Calculated properties

DFT (r2SCAN) run on delafossite CuInO2, (10-10) face, 5.8 Å thin film finished: vacuum work function = 5.72 eV
DFT (PBEsol) run on ScInN2 (P3m1) finished: c33 = 93.55 GPa, c44 = 67.69 GPa
DFT (PBE) run on CsRbRe2N4F4 (C2) (remark: doubtful: it includes the strain energy of another functional's geometry) finished: ΔEf = -1.11 eV/atom
PBE+D3 run on ordered In0.5Ga0.5S0.5Se0.5 (R3m), isolated sheet, 1L nanosheet finished: ΔEf = -0.54 eV/atom
DFT (PBEsol) run on F2N2SiZr, (010) slab, approximately 7 Å thick, indexed in the unit cell of the ordered structure finished: a-axis lattice constant = 6.059 angstrom, unit-cell edge length b = 9.582 angstrom, mean nearest-neighbour distance = 1.744 angstrom, vertical distance between the top and bottom atoms = 7.349 angstrom
HSEsol run on TiO2(B) (C2/m), (110) surface, 7.2 Å film finished: theoretical smallest direct gap = 4.445 eV [lab value: bulk TiO2 (anatase, I41/amd): smallest direct gap = 3.98 eV (experiment quoted from earlier work)]
r2SCAN+D3(BJ) run on W2Mo2S5Se3 (Cm), sheet, 2 layers (remark: doubtful) finished: electron affinity χ = 3.90 eV
MACE-MPA-0 (machine-learned potential) run on AgAl2Ni (R-3m) finished: c44 = 30.89 GPa, Hill-averaged Poisson ratio = 0.340, polycrystalline longitudinal sound velocity = 4.880 km s⁻¹, transverse wave speed cT in a polycrystalline solid = 2.403 km s⁻¹, Debye temperature from elastic wave velocities = 328.4 K
SCAN run on Hf2N5Nb2Ta (Imm2) (remark: doubtful: it includes the strain energy of another functional's geometry) finished: ΔEf = -1.41 eV/atom
WC run on ordered Ta0.5Nb0.5C (R-3m), (11-20) face, 6.3 Å thin film (remark: doubtful: it includes the strain energy of another functional's geometry) finished: specific surface energy = 3.59 J m-2
DFT (PBE) run on ZnZr2 (I4/mmm) finished: theoretical band gap = 0.00 eV
DFT (r2SCAN) run on BiGe2SbTe5 (Cm), point defect P_Te (site 4 of 5), 1 of 20 replaced finished: theoretical largest energy gap near the Fermi level = 0.216 eV, theoretical E_LUMO − E_HOMO = 0.000 eV
DFT (r2SCAN) run on Hg3S2Te (P3m1), (11-20) face, 8.8 Å thin film finished: specific surface energy = 0.11 J m-2
HSEsol run on ordered W0.5Mo0.5Te2 (P-6m2) finished: theoretical largest energy gap near the Fermi level = 1.171 eV, theoretical E_LUMO − E_HOMO = 1.171 eV
DFT-LDA run on rock-salt PbTe (Fm-3m), neutral Te vacancy, 32-atom cell, Te-rich finished: formation energy E_f = 2.13 eV
DFT-LDA run on indium(III) antimonide-I, (110) face, 6.9 Å thin film (remark: doubtful: it includes the strain energy of another functional's geometry) finished: specific surface energy = 0.57 J m-2
DFT (PBE) run on AgCu2Ni (P21/m), (010) face, 7.9 Å thin film finished: vacuum work function = 4.03 eV
PET-OMAD-S (machine-learned potential) run on CdPdSc2Zn2 (Amm2) finished: bulk modulus B0 = 99 GPa
DFT (PBEsol) run on D022 tantalum trialuminide (I4/mmm), point defect Zn_Al (site 1 of 2), doped with 3.7% zinc finished: a-axis lattice constant = 3.827 angstrom, c = 8.510 angstrom, average of the 12 shortest interatomic distances from the doping site = 2.803 angstrom, per-atom volume change ΔV/V0 = -0.091 %
DFT (PBEsol) run on ZrCuSi2 (P4/nmm), As substituting for Si (4-fold site), under -1% of biaxial strain in the (001) plane (on the ordered crystal's own axes), 1 in 16 finished: electronic DOS in a window of about ±0.4 eV centered on the Fermi energy = 0.300 states/eV per atom
DFT (PBEsol) run on Cd2Zr (I4/mmm) finished: ΔEf = -0.15 eV/atom
DFT (r2SCAN) run on ordered Ge0.2Si0.8 (Imma), point defect Si_Ge^{0}, supercell size: 30 atoms finished: average nearest-neighbor outward relaxation at the defect site = -0.034 angstrom, max. displacement of host atoms = 0.034 angstrom
PET-OMat-S (machine-learned potential) run on Ga5As4Sb (Imm2) finished: ΔEf = -0.28 eV/atom
DFT (PBE) run on ordered Hf0.5Zr0.5 (P-6m2) finished: a-axis lattice constant = 3.214 angstrom, c = 5.122 angstrom